DFT results

Sc2AlSe (Cmcm, orthorhombic) by DFT (r2SCAN) -> heat of formation -1.1 eV atom⁻¹
LiCu3Ru2O6 (C2/m, monoclinic) by DFT (r2SCAN) -> max. atomic moment 1.13 μ_B, magnetization 0.00 T, FM stabilisation energy against the most favourable competing order -3 meV per magnetic atom
Mg3ZnS4 (P-43m, cubic) by r²SCAN+rVV10 -> elongation of the Wulff shape 1, Wulff shape flatness 1, Wulff area fraction of the main facet family 100 %, weighted surface energy γ̄ (Wulff shape) 0.75 J/m^2, E_f of a 5 nm nanoparticle -1.334 eV atom⁻¹, Wulff shape sphericity Ψ 0.90
In2GeSe (I-42d, tetragonal), (110) face by DFT (r2SCAN) -> specific surface energy 0.5 J/m^2
Sc2ZnN (Cmcm, orthorhombic) by DFT-PBEsol -> V/N 15 Å3/atom
AuSn3Se2 (P-3m1, trigonal) by r²SCAN+rVV10 -> bulk elastic modulus 65 GPa
Ca7NbSi2N9 (P21/m, monoclinic), (101) face by DFT (r2SCAN) -> specific surface energy 1.0 J/m^2
Zr8N5 (P-4m2, tetragonal), (100) face by RPBE -> ΔE_CO* (RPBE) -3.747 eV
Zr5BBi3 (P63/mcm, hexagonal) by DFT (r2SCAN) -> heat of formation -0.6 eV atom⁻¹
NdAgAs2 (P4/nmm) by DFT (r2SCAN) (remark: 4f moments left out) -> magnetic moment per atom 0.0 Bohr magnetons per atom
In2AlN3 (I-4m2, tetragonal) by r²SCAN+rVV10 -> heat of formation -0.6 eV atom⁻¹
C2O2N2Br2 (P21/c, monoclinic) by r²SCAN+rVV10 -> heat of formation -0.1 eV atom⁻¹
HgCd4S5 (R3m, rhombohedral), Ag interstitial defect (Ag_i) by r²SCAN+rVV10 -> V(host + one Ag atom) − V(host) 20.5 Å3, Δμ_tot of the cell upon incorporation of a single Ag atom 0.00 μ_B
Na8Tl7Ni8InF48 (P312, trigonal), (11-20) face by DFT (r2SCAN) -> specific surface energy 1.1 J/m^2
CsK3Li12Si4O16 (I4/m, tetragonal) by DFT (r2SCAN) -> magnetic moment per atom 0.0 Bohr magnetons per atom
MgSiAsP (I212121, orthorhombic) by an optimally tuned hybrid (PBE-based, with a spin-orbit correction) -> calculated difference between the minimum direct gap and the fundamental gap with the optimally tuned hybrid functional 0.00 eV
hexagonal gadolinium(III) chloride by hybrid DFT (HSE06) -> calculated band gap 5.3 eV
GdRhIn2 (Cmcm) by DFT (r2SCAN) -> calculated band gap 0.0 eV
orthorhombic perovskite barium titanium oxide by derived from HSE06, and from the study of doping limits (r²SCAN, against HSE06's band edges) -> separation of the n-type and p-type Fermi-level pinning energies 3.40 eV
Zr5Hg2In (I4/mmm, tetragonal), (112) face by DFT (r2SCAN) -> WF 3.9 eV
cubic lead lutetium tantalate by hybrid DFT (HSE06) -> magnetic moment per atom 0.0 Bohr magnetons per atom
strontium peroxide (Pnma, orthorhombic) by r²SCAN+rVV10 -> V/N 15 Å3/atom; vs lab value: SrO2 (I4/mmm): volume = 13.76 Å³/atom (diffraction)
luzonite-type In3GaAs4 (P-43m), interstitial C by the study of a defect (r²SCAN+rVV10, against HSE06's band edges) -> defect formation energy E_f (EF at midgap, most favorable chemical potentials) 4.39 eV, interstitial formation energy at mid-gap (elemental reference) 4.39 eV
stannite CuZn2GaSe4 (I-42m, tetragonal), (102) face, slab: large by the study of adsorption in HSE06 (starting from r²SCAN's structures) -> adsorption energy E_ads of H2O calculated with the HSE06 hybrid functional -0.77 eV